First-principles data

| compound | symmetry | method | remark | result | expt. |
|---|---|---|---|---|---|
| Ti<sub>3</sub>Te<sub>2</sub>O<sub>12</sub> | #150 | DFT (r2SCAN) | - | formation energy -2.17 eV per atom | - |
| Cs<sub>2</sub>SnSe<sub>3</sub>(20-1) | #12 | DFT (r2SCAN) | - | surface energy 0.16 J/m² | - |
| Rb<sub>2</sub>TiSi<sub>3</sub>O<sub>9</sub> | #176 | DFT (r2SCAN) | - | volume 13.8 Å³ per atom | volume = 13.65 Å³/atom (diffraction) |
| ordered Hg<sub>0.5</sub>Cd<sub>0.5</sub>Te<sub>0.5</sub>Se<sub>0.5</sub> | #24 | r2SCAN+rVV10 | - | bulk modulus 48 GPa | - |
| TaTeCl3 | P2/c | DFT (r2SCAN) | - | formation energy -1.24 eV per atom | - |
| TiRhGe | #62 | DFT (r2SCAN) | - | formation energy -0.82 eV per atom | - |
| Ca<sub>7</sub>Cu<sub>16</sub>NiO<sub>32</sub> | #3 | r2SCAN+U | - | shear modulus 59 GPa; Young's modulus 154 GPa | - |
| Y<sub>17</sub>Zr<sub>20</sub>N<sub>40</sub> | #160 | DFT (PBEsol) | - | formation energy -1.82 eV per atom | - |
| YScAl | #194 | DFT (r2SCAN) | - | formation energy -0.34 eV per atom | - |
| Ca<sub>11</sub>ZnC<sub>24</sub> | #6 | r2SCANh | - | formation energy -0.05 eV per atom | - |
| NaSr<sub>15</sub>Ir<sub>8</sub>Ta<sub>8</sub>O<sub>48</sub>(001) | #1 | DFT (r2SCAN) | may be polar | surface energy 1.37 J/m² | - |
| B<sub>4</sub>As<sub>3</sub>P | #186 | r2SCAN+rVV10 | - | magnetic moment 0.00 μB per atom | - |